At the HSE06@PBE level, WMoSe4 (P-6m2, hexagonal) (at the lattice parameters of WMoS4) shows a theoretical band gap of 0.8 eV. Experiment gives Mo0.5W0.5Se2 (monolayer, P63/mmc) an optical gap of 1.57 eV (monolayer, 300 K, photoluminescence).

At the HSE06@PBE level, PbSiC2 (P3m1) (-1% biaxial strain in the (10-10) plane) shows a theoretical band gap of 1.5 eV.

According to HSE06@PBE, B4 magnesium oxide has a theoretical band gap of 5.1 eV. Experimentally, MgO (Fm-3m) has a band gap of 7.8 eV.

According to HSE06@PBE, Cs2PbSnBr6 (Fm-3m, cubic) (ε_[001] = -0.8%, uniaxial) has a theoretical band gap of 1.4 eV.

At the DFT-LDA level, LiScCoH5 (P4/nmm) (-1.5% biaxial strain in the (001) plane) shows a theoretical band gap of 0.2 eV.

According to DFT (PBEsol), AlBN2 (P3m1, trigonal) (pressurized to 4 GPa) has a theoretical band gap of 4.0 eV.

According to DFT (r2SCAN), Cd4SSeTe2 (Pm, monoclinic) has a theoretical band gap of 0.0 eV.

At the hybrid DFT (HSE06) level, CdZnSeTe (P3m1, trigonal) (+2.25% (11-20) biaxial strain, out-of-plane dimension fixed) shows a theoretical band gap of 1.3 eV.

According to HSE03, NaCu3S2 (C2/m, monoclinic) has a theoretical band gap of 1.1 eV.

At the DFT (PBEsol) level, HfNb3O8 (Pmmm, orthorhombic) (+1.6% (001) biaxial strain, out-of-plane dimension fixed) shows a theoretical band gap of 0.0 eV.

At the TPSS level, BaSrTiPbO6 (Pmm2, orthorhombic) (+2.4% (001) biaxial strain, out-of-plane dimension fixed) shows a theoretical band gap of 1.1 eV.

According to DFT (PBEsol), α-quartz silica (P3121, trigonal) has a theoretical band gap of 5.7 eV. When SiO2 (P3121) is measured, the band gap is 9.0 eV (quartz, approximate).

At the optB88-vdW level, Mo2S3Se (P3m1) (-0.5% uniaxial strain along [1-100]) shows a theoretical band gap of 0.7 eV. When Mo2S3Se (alloy, P63/mmc) is measured, the optical gap is 1.79 eV (1 layer, photoluminescence).

At the GW (G0W0 from PBE) level, cubic BaZrO3 (Pm-3m) shows a theoretical band gap of 4.6 eV. When it is measured, the band gap is 5.1 eV (powder, UV-vis diffuse reflectance).

At the DFT (PBEsol) level, HfTi3Ge2Si6 (P2) (+1.5% biaxial strain in the (001) plane) shows a theoretical band gap of 0.0 eV.

According to DFT (r2SCAN), CsRbMnCl4 (I4mm, tetragonal) (ferromagnetic order) has a theoretical band gap of 2.7 eV.

At the hybrid DFT (HSE06) level, SrZrO3 (strontium zirconate) (Pm-3m, cubic) (at the lattice parameters of SrTiO3) shows a theoretical band gap of 5.3 eV.

At the hybrid DFT (HSE06) level, Na2Cu2MoO6 (C2, monoclinic) shows a theoretical band gap of 3.1 eV.

At the DFT (PBE) level, alumotantite (aluminum tantalate) shows a theoretical band gap of 3.4 eV.

At the PBE0 level, Sn2SiGeO8 (P1, triclinic) ((010)-plane biaxial strain: -0.8%) shows a theoretical band gap of 5.0 eV.

According to DFT (PBE), LiBiZr2S6 (Pmm2, orthorhombic) has a theoretical band gap of 1.2 eV.

At the PBEsol0 level, ilmenite-type magnesium metagermanate (R-3, rhombohedral) shows a theoretical band gap of 6.5 eV. Experiment gives MgGeO3 (Pbca) an optical gap of 5.68 eV (polycrystal, 295 K, diffuse reflectance).

According to HSE03, MgSnN2 (magnesium tin nitride) (R3m, rhombohedral) has a theoretical band gap of 0.7 eV. Experiment gives MgSnN2 (alloy, Fm-3m) a band gap of 2.3 eV.

At the HSE06@PBE level, Ga2AlInO6 (R3, rhombohedral) ((0001)-plane biaxial strain: -3%) shows a theoretical band gap of 4.4 eV.

At the DFT-LDA level, Pd2Au2In3Sn (Amm2, orthorhombic) (ε_[001] = -1.2%, uniaxial) shows a theoretical band gap of 0.0 eV.

According to HSE06@PBE, Ga2S2Te (I41md) (+3.6% biaxial strain in the (001) plane) has a theoretical band gap of 2.9 eV.

At the HSE06@PBE level, an atomically thin sheet of GeBi2Te4 (uniaxially strained in-plane by +0.5%, normal to a shortest lattice vector) shows a theoretical band gap of 0.7 eV.

According to PBE+D3, 14H-SiC (P3m1) (+1.6% uniaxial strain along [11-20]) has a theoretical band gap of 1.7 eV. As measured, unstrained SiC (phase not stated) has a band gap of 3.0 eV (298 K).

According to DFT (PBEsol), HfZrS4 (Pc) has a theoretical band gap of 0.9 eV.

According to GW (G0W0 from PBE), CuInW2O8 (P2, monoclinic) (ε_[001] = -1%, uniaxial) has a theoretical band gap of 1.1 eV.

At the DFT (PBE) level, ReSSe (P-3m1, trigonal) ((0001)-plane biaxial strain: +2%) shows a theoretical band gap of 0.0 eV. Experimentally, unstrained ReSSe (alloy, P-1) has an optical gap of 1.39 eV (exciton peak in optical absorption).

According to DFT (PBE), Ag4In (P-6m2, hexagonal) ((0001)-plane biaxial strain: +3.6%) has a theoretical band gap of 0.0 eV.